crystal, space group, system, theory, volume [Å3/atom], measured
fcc copper, -, at 16 GPa, EAM (force field), 10.7, Cu (Fm-3m) at ambient pressure: volume = 11.81 Å³/atom (diffraction)
trigonal YScN₂ (yttrium scandium nitride), P3m1, -, GGA-PBEsol, 15.1, -
zinc blende beryllium sulphide, F4̄3m, at 9 GPa, GGA-PBEsol, 13.2, -
TiAl, P-6m2, 1 + 1 superlattice, GGA-PBE, 16.7, -
rhombohedral RuMo intermetallic, R3̄m, -, GGA-PBE, 14.8, -
half-Heusler ScNiSb, F-43m, +1.2% uniaxial strain along [001], PET-OMat-S+D3(BJ) (machine-learned potential), 18.4, -
α-LiFeO2-type lithium indate, -, -1% biaxial strain in the (001) plane, GGA-PBEsol, 10.9, -
BaMg2Sb2, P-3m1, -, LDA, 30.9, volume = 31.92 Å³/atom (diffraction)
wurtzite ZnS, P63mc, +1.6% uniaxial strain along [0001], SevenNet-0 (machine-learned potential), 20.4, unstrained ZnS (P63mc): volume = 19.81 Å³/atom (diffraction)
hexagonal niobium monoarsenide (NbAs), P6̄m2, -, LDA, 16.9, NbAs (I41md): volume = 17.39 Å³/atom (diffraction)
Al2Sn, Fm-3m, -, GGA-PBEsol, 24.1, -
2H-elemental silver, -, +3% uniaxial strain along [1-100], r²SCAN, 17.5, unstrained Ag (P63/mmc): volume = 17.81 Å³/atom (diffraction)
ceria (cerium(IV) oxide), Fm3̄m, -1% uniaxial strain along [111], LAK, 13.8, "unstrained CeO2 (Fm-3m): volume = 13.18 Å³/atom (298 K, diffraction)"
fcc platinum, -, +3% uniaxial strain along [110], AM05+SOC, 15.0, unstrained Pt (Fm-3m): volume = 15.08 Å³/atom (diffraction)
chalcopyrite silver indium diselenide, -, -, PET-OMAD-S (machine-learned potential), 27.3, volume = 27.00 Å³/atom (diffraction)
RuIr, P4/mmm, -, GGA-PBEsol, 13.7, -